DFT results

SCAN gives trigonal KLi2LaP2 (space group P-3m1) a volume of 23 Å³/atom.
MACE-MPA-0 (machine-learned potential) gives monoclinic Mg3Te2S (space group Cc) (at a pressure of 1 GPa) a volume of 30 Å³/atom.
DFT-LDA predicts that AgZnVO4 (space group I-4) has a volume of 14 Å³/atom.
PET-OMat-S (machine-learned potential) predicts that corundum V2O3 (space group R-3c) (+1% biaxial strain in the (11-20) plane) (remark: doubtful: it relaxed to a cell whose proportions differ from the given one's by over 8%) has a volume of 11 Å³/atom. Experiment gives unstrained V2O3 (R-3c) a volume of 9.86 Å³/atom (diffraction).
AM05 predicts that hexagonal Zr2ZnN (space group P63/mmc) has a volume of 16 Å³/atom.
HSE06 hybrid DFT gives monoclinic ordered Si0.5Ge0.25Sn0.25 (space group Cm) a volume of 25 Å³/atom.
GGA-PBEsol gives trigonal Cs6OSe2 (space group P-3m1) a volume of 37 Å³/atom.
r2SCAN meta-GGA predicts that tetragonal ordered KMg0.5Cd0.5P (space group P-4m2) has a volume of 25 Å³/atom.
HSE06+D3 gives hexagonal YFI2 (space group P63/mmc) ((11-20)-plane biaxial strain: +1.5%) a volume of 29 Å³/atom.
r2SCAN+D3(BJ) predicts that Ca3NF3 (space group Pm-3m) has a volume of 15 Å³/atom.
SevenNet-0 (machine-learned potential) predicts that cubic AgYScAl (space group F-43m) has a volume of 22 Å³/atom.
OFR2 gives orthorhombic La2NiZn (space group Amm2) (at a pressure of 4.5 GPa) a volume of 22 Å³/atom.